| Crystal | Space group | Case | experiment | Theory | Remark | Result |
|---|---|---|---|---|---|---|
| HoTiTaO6 | Pna21 | (210) surface | - | r²SCAN | 4f levels left out | ionization potential 6.21 eV |
| VO2(ClO2) | Cmc21, No. 36 | - | - | r2SCAN+rVV10 | - | computed least direct gap 1.44 eV |
| CaAl2 | Imma, No. 74 | - | - | r²SCAN | - | magnetic moment 0.00 μB/atom |
| anti-Th3P4-type La4Sb3 | - | - | - | PBEsol, quasi-harmonic to first order | - | mean linear thermal expansion from 300 to 1000 K by PBEsol 11.4 10⁻⁶/K; mean linear thermal expansion at 300 K by PBEsol 10.9 10⁻⁶/K; mean Grüneisen parameter at 300 K by PBEsol 1.45; thermal pressure coefficient at 300 K by PBEsol 1.93 MPa/K |
| TiSnO4 | Pnc2, No. 30 | - | - | r²SCAN | - | density 5.75 g/cm³; cohesive energy 5.79 eV/atom |
| Li2AgGe | R-3m, No. 166 | - | volume 15.20 Å³/atom (150 K, diffraction) | r2SCAN+rVV10 | - | volume 15.0 Å³/atom |
| Li3VO4 | Pmn21 | - | - | r2SCAN, static, by perturbation theory | - | powder-averaged static d 1.51 pm/V; largest static d for like polarisations 2.16 pm/V |
| silicon carbide | R-3m, No. 166 | - | - | r2SCAN+rVV10 with independent particles and HSE06's gap, where absorption reaches 1 per μm | by direct transitions alone, 0.33 eV above the indirect gap | photon energy at which absorption reaches 1 per μm 2.11 eV |
| ordered K0.5Na0.5Bi | P4/mmm, No. 123 | - | - | r2SCAN+rVV10 | - | density 6.47 g/cm³; energy above competing phases 54 meV/atom; cohesive energy 2.17 eV/atom; states at Fermi level 0.40 per eV per atom |
| NdEuAlO4 | I4mm, No. 107 | - | - | a learned potential, Reuss's bound at 300 K, on a structure that the potential relaxed and DFT didn't | - | Reuss bulk modulus at 300 K by a learned potential 163.3 GPa |
| Na2PtO2 | Immm | - | - | r2SCAN+rVV10 | - | density 6.81 g/cm³; energy above competing phases -17 meV/atom; cohesive energy 4.07 eV/atom |
| Mo2P3 | P63/mmc, No. 194 | - | - | a learned potential, at 300 K with vibrations, on a structure that the potential relaxed and DFT didn't | - | volume at 300 K with vibrations by a learned potential 15.45 Å³ per atom |